Hf3Ni2Si3 (Cmcm): calculated and measured properties

### Density
| source | value | notes |
|---|---|---|
| DFT-r2SCAN | 10.16 g/cm³ | calculated |
| DFT-PBEsol | 10.3 g/cm³ | calculated |
| DFT (LDA) | 10.51 g/cm³ | calculated |
| DFT-PBE | 9.97 g/cm³ | calculated |
| experiment | 9.97 g/cm³ | orthorhombic, X-ray density, X-ray diffraction |

### Volume
| source | value | notes |
|---|---|---|
| DFT (LDA) | 14.5 Å³/atom | calculated |
| DFT-PBE | 15.31 Å³/atom | calculated |
| DFT-PBEsol | 14.85 Å³/atom | calculated |
| SevenNet-0 (machine-learned potential) | 15.31 Å³/atom | calculated |
| SevenNet-l3i5 (machine-learned potential) | 15.31 Å³/atom | calculated |
| DFT-r2SCAN | 15.06 Å³/atom | calculated |
| r2SCAN+rVV10 | 14.95 Å³/atom | calculated |
| MACE-MPA-0 (machine-learned potential) | 15.26 Å³/atom | calculated |
| PET-MAD-S 1.6 (machine-learned potential) | 15.01 Å³/atom | calculated |
| PET-OMat-S (machine-learned potential) | 15.26 Å³/atom | calculated |
| experiment | 15.35 Å³/atom | diffraction |